Simulation summary

Q: What does hybrid DFT (HSE06) give for LiMgAgTe2 in I-4m2?
A: The calculated E_gap is 1.54 eV.

Task: estimate the hybrid DFT (HSE06) result for CsK4CuO2Se in P4/mmm (+1.5% axial strain in the [001] direction).
Answer: calculated E_gap 2.53 eV

Q: What does vdW-DF3-opt1 give for Cu2AlBSe4 in I-4 (+3% axial strain in the [001] direction)?
A: The calculated E_gap is 1.26 eV.

Task: estimate the hybrid DFT (HSE06) result for Ti5Zn in P4/mmm.
Answer: calculated E_gap 0.00 eV

Q: What does DFT (PBEsol) give for Rb2NaCaF6 in Fm-3m (under 3 GPa) (remark: doubtful: a missing or small moment may come from starting with too little spin, or none)?
A: The calculated E_gap is 0.00 eV.

Q: What does DD-r2SCANH give for CsMgInBr2Cl4 in C2?
A: The calculated E_gap is 6.70 eV.

Q: What does hybrid DFT (HSE06) give for InAlP2 in P-4m2 (-3% biaxial strain in the (100) plane)?
A: The calculated E_gap is 1.66 eV.
In the lab, In0.5Al0.5P (zincblende random alloy, F-43m) shows a smallest direct gap of 2.6 eV (film, low-temperature optical absorption).

Task: estimate the HSE12s result for YFe2GeSi in I4mm (remark: doubtful: the cell isn't fully relaxed).
Answer: calculated E_gap 0.00 eV

Q: What does hybrid DFT (HSE06) give for Ru7Rh in Fmm2?
A: The calculated E_gap is 0.00 eV.

Q: What does sX-LDA give for Zn3SSeTe in Imm2?
A: The calculated E_gap is 1.85 eV.

Q: What does vdW-DF-cx give for TiFeCoSi in F-43m?
A: The calculated E_gap is 0.00 eV.

Q: What does r2SCANh give for Mg2Bi2S4IBr in Cm?
A: The calculated E_gap is 2.96 eV.

Task: estimate the PBEsol+SOC result for InGe in P4/mmm.
Answer: calculated E_gap 0.00 eV

Q: What does DFT (LDA) give for AgScGeO4 in I-4?
A: The calculated E_gap is 1.76 eV.

Q: What does hybrid DFT (HSE06) give for LaRhPt in Imma?
A: The calculated E_gap is 0.00 eV.

Task: estimate the DFT (PBEsol) result for VGaF6 in R-3.
Answer: calculated E_gap 0.15 eV